Computed values

1. orthorhombic Fe4Pd (space group No. 69), fixed Fe4Ni cell: DFT (LDA) density of states within about 0.2 eV of the Fermi energy 0.980 states/eV per atom, spin polarization around the Fermi energy 17.85 %, largest atomic spin magnetic moment 2.293 μB
2. PdHfO3 (space group R-3), +3% uniaxial strain along [0001]: PW91 density of states within about 0.2 eV of the Fermi energy 1.061 states/eV per atom
3. NiAuAg2In2 (space group P3m1): rSCAN density of states within about 0.2 eV of the Fermi energy 0.281 states/eV per atom
4. Ti (space group Fm-3m): DFT (PBEsol) density of states within about 0.2 eV of the Fermi energy 1.647 states/eV per atom, mean Fermi velocity ⟨v_F⟩ 3.575 10⁵ m/s, G_VRH 37.25 GPa, Young's modulus E in the Hill approximation 100.8 GPa, energy relative to the P6/mmm phase 69.73 meV atom⁻¹, Poisson's ratio ν_H in the Hill approximation 0.353; vs expt.: Ti (P63/mmc): Young's modulus = 116 GPa (ultrasonic pulse-echo), Poisson's ratio = 0.321 (isotropic); Ti (alpha, hcp, P63/mmc): shear modulus = 44 GPa (commercially pure)